| Formula | Space group | Case | Theory | Remark | Result | observed |
|---|---|---|---|---|---|---|
| B3AlNAsP2 | Pm | - | GGA-PBEsol | - | shear modulus (Hill average) 115.3 GPa; Young's modulus (Hill average) 276.5 GPa; highest zone-centre vibration of the computed cell 782.9 cm⁻¹; energy of mixing from B3AlNP3 and B3AlNAs3 in the Amm2 structure 22.45 meV/atom; Poisson's ratio (Hill average) 0.199; longitudinal speed of sound in a polycrystal 9.238 km/s | - |
| Al5S8 | F-43m, #216 | - | DFT-LDA | - | density of states within about 0.4 eV of the Fermi level 0.408 states/eV per atom | - |
| magnetite (iron(II,III) oxide) | Fd-3m, #227 | zirconium at the iron position (4-fold site), 1 in 12 | r2SCAN meta-GGA | doubtful | substitution energy -5.1 eV | - |
| Mn3Fe3PtNi | P4mm, #99 | - | TASK | - | net moment 2.7 μB per atom | - |
| potassium chromite (KCrO2) | P6_3/mmc, #194 | (11-20) surface plane, 6.1 Å film | r2SCAN+rVV10 | not the ground state; doubtful: it includes the strain energy of another functional's geometry | surface energy 1.3 J/m² | - |
| Pb3CdSnS5 | R3m | (11-20) surface, 8.2 Å film | r2SCAN meta-GGA | - | surface energy 0.2 J/m² | - |
| SrRu2IrGa4 | R-3m, #166 | nickel at the iridium position, 1 in 4 | PET-OMat-S (machine-learned potential) | - | substitution energy 0.0 eV | - |
| Sc5Bi4Se | I4/mmm, #139 | (001) surface plane, 14.6 Å film | HISS | - | calculated band gap 0.0 eV | - |
| Nb3In | P4/mmm, #123 | (110) surface plane, 9.6 Å film | r2SCAN+SOC | - | calculated band gap 0.0 eV | bulk Nb3In (Pm-3n): band gap = 0 eV (a metal, no gap) |
| NbAl8 | C2/m | close pair | r2SCAN meta-GGA | - | density of states within about 0.4 eV of the Fermi level 0.440 states/eV per atom | - |
| H2HgNCl | Pmma, #51 | - | HSE06+D3 | - | volume 15 Å³ per atom | - |
| HfCo4Ge6 | I-42m, #121 | - | vdW-DF-cx | - | density of states within about 0.4 eV of the Fermi level 0.518 states/eV per atom | - |
| USbS | P4/nmm, #129 | - | OFR2 | - | calculated band gap 0.0 eV | - |
| Ba2AgO6I | R-3, #148 | tellurium at the iodine position, 1 in 4 | HSE06 hybrid DFT | - | calculated widest gap near the Fermi level 1.544 eV; calculated gap between filled and empty levels 0.000 eV | - |
| NbV5Mo2 | I4/mmm | - | GGA-PBEsol | - | density of states within about 0.4 eV of the Fermi level 1.299 states/eV per atom | - |
| SrLaCoH6 | F-43m, #216 | (110) surface plane, 7.7 Å film | HSE06 hybrid DFT | doubtful | net moment 0.2 μB per atom | - |
| barium molybdate (BaMoO4) | C2/c, #15 | - | HSE06 hybrid DFT | - | calculated widest gap near the Fermi level 5.553 eV; calculated gap between filled and empty levels 5.553 eV | BaMoO4 (scheelite, I41/a): optical gap = 4.47 eV (powder, ball-milled 30 min at 850 rpm, crystallite size 27 nm, UV-Vis absorption) |
| BaLaCuS3 | Pnma, #62 | zinc at the copper position, 1 in 8 | GGA-PBEsol | - | substitution energy 0.3 eV | - |
| MgSe | Cm | - | PET-OMAD-S+D3(BJ) (machine-learned potential) | - | volume 25 Å³ per atom | - |
| Mg2InVO6 | R3, #146 | neutral vacancy on the indium sublattice, 40-atom cell, from the pure elements | r2SCAN meta-GGA | - | defect formation energy 7.3 eV | - |
| ordered ScSe0.5S0.5 | R3m, #160 | (11-20) surface plane, 10.9 Å film | mTASK | - | work function 2.3 eV | - |
| ZrAu2Ga | Fm-3m, #225 | (110) surface plane, 7.0 Å film | TASK | - | work function 4.0 eV | - |
| Cu3O2F2 | P21/c | (010) surface, 9.0 Å film | r2SCAN meta-GGA | - | electron affinity 5.2 eV | - |
| Nb5V | C2/m, #12 | tantalum at the niobium position (site 3 of 3), 1 in 20 | GGA-PBEsol | - | lattice constant a 4.592 Å; lattice constant b 13.60 Å; lattice constant c 3.231 Å; mean distance from the doped site to its 14 nearest neighbours 2.990 Å; change in volume per atom 0.075 % | - |
| CaRhAsF | P4/nmm, #129 | neutral vacancy on the calcium sublattice, 32-atom cell | r2SCAN meta-GGA | - | density of states within about 0.4 eV of the Fermi level 0.334 states/eV per atom | - |
| Ga4PAs3 | P3m1 | neutral P-on-Ga antisite (site 7 of 8), 48-atom cell | BEEF-vdW | - | net spin moment of the cell 0.001 μB; largest spin moment on one atom 0.000 μB | - |
| Co5Al6 | C2/m, #12 | gallium at the aluminum position (12-fold site), 1 in 18 | GGA-PBEsol | - | density of states within about 0.4 eV of the Fermi level 0.462 states/eV per atom | - |
| CaIrSn3 | I4mm | (100) surface, 4.7 Å film | HSE06 hybrid DFT | - | density of states within about 0.2 eV of the Fermi level 0.370 states/eV per atom | - |
| ordered CuIn0.5Al0.5S2 | I-42m, #121 | (100) surface plane, 13.5 Å film | HSE06 hybrid DFT | - | calculated smallest direct gap 1.784 eV | - |
| MgY2Ga2 | P4/mbm, #127 | - | r2SCAN meta-GGA | - | density of states within about 0.4 eV of the Fermi level 0.659 states/eV per atom | - |
| VInSbF6 | P3, #143 | neutral vacancy on the fluorine sublattice (2-fold site), 27-atom cell, from the pure elements | vdW-DF | doubtful: it includes the strain energy of another functional's geometry | defect formation energy 3.6 eV | - |
| ordered TiTa0.75Nb0.25C2 | C2/m, #12 | - | r2SCAN+SOC | - | energy of formation -0.9 eV per atom | - |